First-principles data

RbSmO₂ in R-3m, rhombohedral by DFT (PBE) → volume 19 Å^3/atom [expt.: volume 18.23 Å³/atom (diffraction)]
Li₇Sn in R-3m, rhombohedral by DFT (PBE) → volume 19 Å^3/atom
EuAu in Cmcm, orthorhombic by r2SCAN meta-GGA → volume 27 Å^3/atom
CaNi₃P₂ in P-3m1, trigonal by r2SCAN meta-GGA → volume 14 Å^3/atom
TiFe₆Al₆ in P6/mmm, hexagonal by r2SCAN meta-GGA → volume 13 Å^3/atom
HgIBr in Pmn2₁, orthorhombic by r²SCAN+D4 → volume 37 Å^3/atom
TaNbRe2 in Fm-3m, no spin by r2SCAN meta-GGA → volume 16 Å^3/atom
Cs₂PbMnCl₆ in Fm-3m, cubic by r2SCAN meta-GGA → volume 31 Å^3/atom
Sr₂NiRuO₆ in P4/mbm, tetragonal by r2SCAN meta-GGA → volume 12 Å^3/atom
Ti₃Fe₃C in P4/mmm, tetragonal by r2SCAN meta-GGA → volume 12 Å^3/atom
BiCrTeO₆ in P312, trigonal by r2SCAN meta-GGA → volume 13 Å^3/atom
LaRhPd₂ in P4/mmm, tetragonal by DFT (PBE) → volume 19 Å^3/atom
Rb2LiMoCl6 in R3 by r2SCAN meta-GGA → volume 26 Å^3/atom
RbBaBiF₆ in P3, trigonal by HSE06 hybrid DFT → volume 18 Å^3/atom
Cs2PdBr4 in P4/mmm by HSEsol → volume 41 Å^3/atom
Tl₂Cd₃Se₄ in P-3m1, trigonal by r²SCAN+rVV10 → volume 29 Å^3/atom
ScAl(OH)₆ in R-3, rhombohedral by PBE0 → volume 8 Å^3/atom
NaFeAlH6 in F-43m by DFT (PBE) → volume 9 Å^3/atom
Ni2CuB in Cmcm by r2SCAN meta-GGA → volume 9 Å^3/atom
Ba₃FeIrO₇ in I4mm, tetragonal by r²SCAN+U → volume 15 Å^3/atom
Cs3AcI6 in P21/c by DFT (PBE) → volume 60 Å^3/atom
FeF₂ in I-42d, tetragonal by r²SCAN+U → volume 15 Å^3/atom [expt.: FeF2 (P42/mnm): volume 12.17 Å³/atom (diffraction)]
Sc2Rh5AuB2 in P4/mmm by r2SCAN meta-GGA → volume 14 Å^3/atom
V2B3 in Cmcm by DFT (PBE) → volume 8 Å^3/atom [expt.: volume 8.41 Å³/atom (diffraction)]
Ba₂Hg₂O₃I₂ in P-1, triclinic by DFT-LDA → volume 25 Å^3/atom
TiIrZnAl in F-43m, cubic by r²SCANh → volume 14 Å^3/atom
BaPb₂I₆ in R-3, rhombohedral by r²SCAN+rVV10 → volume 45 Å^3/atom
KNaO in P4/nmm, tetragonal by r²SCAN+rVV10 → volume 16 Å^3/atom
Li₂ZnB₂ in R-3m, rhombohedral by r2SCAN meta-GGA → volume 12 Å^3/atom
ThOsTe in F-43m by r2SCAN meta-GGA → volume 25 Å^3/atom
CaVF₅ in C2/c, monoclinic by r²SCAN+U → volume 14 Å^3/atom
ordered LiBr₀.₇₅Cl₀.₂₅ in R-3m, rhombohedral by r²SCANh → volume 20 Å^3/atom